Calculated properties

| Formula | Space group | System | Theory | Remark | Result | experiment |
|---|---|---|---|---|---|---|
| RhCuAl2 | P63mc | - | LAK | - | computed Eg 0.00 eV | - |
| TaNbW8Mo2 | P-1 | - | DFT (LDA) | doubtful: it includes the strain energy of another functional's geometry | enthalpy of formation -0.06 eV per atom | - |
| ordered GaP₀.₆Sb₀.₄ | R3m | - | PET-OMAD-S (machine-learned potential) | - | c44 32.06 GPa; ν_VRH 0.271; empirically estimated Vickers hardness 5.290 GPa; longitudinal wave speed cL in a polycrystal 4.772 km s⁻¹; polycrystalline transverse sound velocity 2.674 km s⁻¹; θD^el 310.6 K | - |
| K2SnHfSe4 | P2/m | +1.12% shear strain between [100] and [010] | DFT-r2SCAN | - | min. optical phonon freq. at Γ (imag. as negative) 51.90 cm-1 | - |
| TiAgF₆ | P1̄ | +1.5% (001) biaxial strain, out-of-plane dimension fixed | DFT-PBEsol | - | largest local magnetic moment (spin contribution) 0.594 μB; elastic strain energy 0.458 meV atom⁻¹; avg. in-plane stress (+ = tension) 0.340 GPa | - |
| BeZn₃STe₃ | R3m | - | r2SCAN0 | - | average volume per atom 24.5 Å^3/atom | - |
| magnesium antimonate | C2/m | - | DFT-PBEsol | without LO-TO splitting | top zone-centre optical mode 775 cm-1 | - |
| PbSnO3 | R3m | - | r2SCAN+rVV10 | - | computed direct band gap 3.132 eV | PbSnO3 (Fd-3m): band gap = 2.8 eV (powder, UV-vis diffuse reflectance) |
| NiAu₂Zn | P4/mmm | - | DFT-PBEsol | - | c13 153.2 GPa; c33 202.1 GPa; c44 82.15 GPa; isotropically averaged Drude plasma energy 4.384 eV; intraband plasma energy for polarisation parallel to the basal plane 4.787 eV; ħω_p,c 3.441 eV | - |
| K2Li4BiAs | Pmm2 | - | optPBE-vdW | - | average volume per atom 26.4 Å^3/atom | - |
| GeSiC2 | P-4m2 | +2.4% biaxial strain in the (001) plane | DFT-r2SCAN | without LO-TO splitting | top zone-centre optical mode 756 cm-1 | - |
| tungsten tetrachloride oxide | I4 | - | HSE06+BSE | - | binding energy of the lowest Q = 0 exciton 1.113 eV; energy of the lowest optically active exciton 2.034 eV | - |
| ordered Al₀.₂In₀.₈P₀.₈Sb₀.₂ | P1 | - | PET-MAD-S 1.6 (machine-learned potential) | - | enthalpy of formation -0.37 eV per atom | - |
| 2H-CuAlO2 | P63/mmc | -0.8% biaxial strain in the (10-10) plane | DFT-r2SCAN | without LO-TO splitting | top zone-centre optical mode 874 cm-1 | unstrained CuAlO2 (delafossite, R-3m): highest zone-centre phonon = 767 cm⁻¹ (powder, Raman spectroscopy) |
| Y₂ZnIn | Amm2 | - | rev-vdW-DF2 | doubtful: it includes the strain energy of another functional's geometry | enthalpy of formation -0.41 eV per atom | - |
| VRhZn | P4/nmm | -3% biaxial strain in the (001) plane | r2SCAN+D3(BJ)-ATM | doubtful: the average over energy may be far from the value at the Fermi level itself, and can even change the other way | electronic density of states near the Fermi level (within about 0.2 eV) 0.628 states/eV per atom | - |
| Rb₂PbSe₂O₈ | R3̄m | - | MACE-MPA-0 (machine-learned potential) | - | enthalpy of formation -1.36 eV per atom | - |
| CaPdGa2Si | I4mm | - | PET-OMat-S (machine-learned potential) | - | min. optical phonon freq. at Γ (imag. as negative) 109.1 cm-1 | - |
| Fe3Sn2Pb | P-6m2 | - | BEEF-vdW | - | average volume per atom 19.5 Å^3/atom | - |
| CaAuAs | P6₃mc | - | PET-MAD-S 1.6 (machine-learned potential) | doubtful; without LO-TO splitting | top zone-centre optical mode 213 cm-1 | - |
| CdP2 | P-3m1 | - | SOGGA | doubtful: it includes the strain energy of another functional's geometry | enthalpy of formation 0.13 eV per atom | - |
| Al₂S₂Se | C2/m | - | r2SCAN+D3(BJ) | - | me* 0.59 m0 | - |
| LaAgGa₂ | R3̄m | - | vdW-DF2 | - | computed Eg 0.00 eV | - |
| ordered InTe₀.₂₅Se₀.₅S₀.₂₅ | Cm | (100) in-plane biaxial strain of -3% | r2SCAN+D3(BJ) | - | average volume per atom 29.3 Å^3/atom | - |